Calculated properties

Pt2Ni6GeSi3 (Pm, monoclinic) by SevenNet-l3i5 (machine-learned potential) (remark: doubtful: it relaxed to a cell whose proportions differ from the given one's by over 8%; without LO-TO splitting) -> highest zone-center phonon frequency 408 cm-1
BiSbSe3 (R3m, rhombohedral) by PET-OMAD-S+D3(BJ) (machine-learned potential) (remark: without LO-TO splitting) -> highest zone-center phonon frequency 200 cm-1
In2GaAlO6 (P-6m2, hexagonal) by SevenNet-l3i5 (machine-learned potential) (remark: without LO-TO splitting) -> highest zone-center phonon frequency 678 cm-1
Hf2SiGeO8 (I-4, tetragonal) by MACE-MPA-0+D3(BJ) (machine-learned potential) (remark: without LO-TO splitting) -> highest zone-center phonon frequency 820 cm-1
BaCdOSe (Pm) by SevenNet-l3i5 (machine-learned potential) (remark: without LO-TO splitting) -> highest zone-center phonon frequency 425 cm-1
AlB2-type scandium diboride, -1.5% uniaxial strain along [1-100], other dimensions held by PBE (remark: without LO-TO splitting) -> highest zone-center phonon frequency 818 cm-1
Cd2SeTe (P-4m2) by PBEsol (remark: without LO-TO splitting) -> highest zone-center phonon frequency 169 cm-1
1T-SnSe2 (P-3m1), -1.5% biaxial strain in the (0001) plane by PBE+D3(BJ) (remark: without LO-TO splitting) -> highest zone-center phonon frequency 249 cm-1
LuGaO3 (P63/mmc), +1% biaxial strain in the (0001) plane, other dimensions held by PBEsol (remark: without LO-TO splitting) -> highest zone-center phonon frequency 688 cm-1
HfZrS2Se2 (P-3m1, trigonal), -2% biaxial strain in the (0001) plane by PBE+D3(BJ) (remark: without LO-TO splitting) -> highest zone-center phonon frequency 327 cm-1
CsNbF6 (cesium hexafluoroniobate(V)) (R-3, rhombohedral) by PET-OMAD-S (machine-learned potential) (remark: without LO-TO splitting) -> highest zone-center phonon frequency 652 cm-1
caesium silver indium chloride double perovskite (Fm-3m, cubic) by PBEsol (remark: without LO-TO splitting) -> highest zone-center phonon frequency 276 cm-1; vs experimental value: highest zone-centre phonon = 298 cm⁻¹ (powder, Raman spectroscopy)